Computed values

CsRbNaScF6 in No. 216 by HSE -> calculated energy band gap 9.49 eV
NiAl, thin film exposing the (110) face, about 12 Å thick, with Fe for the outermost Al by GGA-PBEsol -> average nearest-neighbor distance ⟨d_NN⟩ 2.436 angstrom, thickness between the outermost atoms 10.12 angstrom, first-neighbor distance from a substitutional site to the film's host atoms 2.452 angstrom
SnSiGe2 in No. 6, As_Ge (site 2 of 6), 16.7% As by LDA -> density of states within about 0.4 eV of the Fermi energy 0.208 states/eV per atom
Sc2GaAlS6 in R3 by LAK -> calculated energy band gap 1.73 eV
V2AlC MAX phase by vdW-DF-cx -> density of states within about 0.4 eV of the Fermi energy 0.546 states/eV per atom
W3Mo2 in No. 69 by GGA-PBE -> volume per atom 16.0 Å3/atom
(11-20)-oriented SnGe2SeTe2 surface in No. 156, 4.1 Å film by GGA-PBE -> E_vac − E_CBM 3.87 eV
InAlPAs in R3m by GGA-PBEsol (remark: doubtful: it includes the strain energy of another functional's geometry) -> ΔE_f -0.30 eV atom⁻¹
Hf4CN3 in No. 166, B_N (site 1 of 2), 1 in 12 by GGA-PBEsol -> substitution energy E_sub 2.57 eV
In2AlGaP2As2 in No. 42, Sn_Al, 1 in 4 by r²SCAN -> calculated maximum gap around the Fermi energy 0.790 eV, calculated highest occupied to lowest unoccupied eigenvalue gap 0.000 eV
SnSe2 in No. 141, Bi_Sn, 1 in 8 by GGA-PBE -> substitution energy E_sub 0.66 eV
Hf3ZrSSe7 in No. 8, free-standing 2D crystal, 2 layers by GGA-PBE -> ionisation energy 5.68 eV
Hf2WTiC4 in C2/m by GGA-PBE -> density of states within about 0.4 eV of the Fermi energy 0.302 states/eV per atom
Hf3ZrS4Se4 in No. 156, free-standing 2D crystal, 1 layer by PBE+D3(BJ) -> ΔE_f -1.41 eV atom⁻¹
CuGaSSe in Cc, (010) surface, 7.7 Å film by GGA-PBE -> E_vac − E_CBM 3.91 eV
(11-20)-oriented MgZnO2 surface in No. 166, 6.1 Å film by MACE-MPA-0 (machine-learned potential) -> γ_surf 1.66 J/m^2
Zr2TiSnS8, free-standing 2D crystal by GGA-PBEsol -> E_vac − E_CBM 5.69 eV
SnMoS2Se2 in No. 156, Sc_Sn, 1 in 4 by PBE+D3(BJ) -> unit-cell edge length a 3.400 angstrom, unit-cell parameter c 12.31 angstrom, mean dopant–neighbour distance over the 6 closest atoms 2.590 angstrom, change in cell volume per atom -0.972 %
(11-20)-oriented WC-type NbN surface, 8.9 Å film by GGA-PBE -> γ_surf 2.86 J/m^2
SnGeSb4Te8 in No. 8, free-standing 2D crystal, 2 layers by PBE+D3(BJ) (remark: doubtful) -> WF 4.95 eV
KNaLi2Se2 in P4mm, Sb substituting for Se (site 1 of 2), 1 in 8 by GGA-PBE -> unit-cell edge length a 4.391 angstrom, unit-cell parameter c 7.455 angstrom, mean dopant–neighbour distance over the 4 closest atoms 2.854 angstrom, change in cell volume per atom 4.174 %
Ga2Al3As2Sb2P in No. 8 by PET-OMAD-S (machine-learned potential) -> bulk modulus B 60 GPa
Nb in Im-3m, (111) surface, 4.8 Å film by GGA-PBE -> density of states within about 0.2 eV of the Fermi energy 0.928 states/eV per atom
ScBi2FeO6 in R3, Sn substituting for Fe, 1 in 4 by GGA-PBEsol (remark: not the ground state) -> unit-cell edge length a 5.676 angstrom, unit-cell parameter c 14.14 angstrom, mean dopant–neighbour distance over the 6 closest atoms 2.072 angstrom, change in cell volume per atom 1.772 %
(111)-oriented Ni surface, 18.0 Å film by GGA-PBEsol -> WF 5.21 eV [measured: work function 5.22 eV (fcc, single crystal, (111) face, thermionic emission)]
ZnH2O2, v_H^{0} in a sheet, 35-atom cell by HSE06@PBE (remark: doubtful) -> ionisation energy 5.37 eV
Sr4SeS3 in No. 221 by r²SCAN -> effective mass of electrons 0.41 m_e
Sn3Ge3N8 in P-6, neutral N vacancy (next to 2 Ge and 1 Sn), 28-atom cell, from the pure elements by rVV10 (remark: doubtful: it includes the strain energy of another functional's geometry) -> formation energy 1.31 eV
orthorhombic NiGe in Pnma by PET-OMat-S (machine-learned potential) -> volume per atom 13.6 Å3/atom [measured: volume 13.40 Å³/atom (diffraction)]
Bi5SbTe9 in No. 8, free-standing 2D crystal, 1 layer by PBE+D3(BJ) -> effective mass of electrons 0.10 m_e
Na3LiC2O6 in Cm by GGA-PBE -> calculated energy band gap 3.82 eV
Li4Ga4Si3Ge in P-43m by GGA-PBEsol -> D_calc 3.774 g cm⁻³, average nearest-neighbor distance ⟨d_NN⟩ 2.542 angstrom, unit-cell edge length a 5.886 angstrom, average distance between Si and its 4 nearest neighbours 2.542 angstrom, average distance between Ge and its 4 nearest neighbours 2.569 angstrom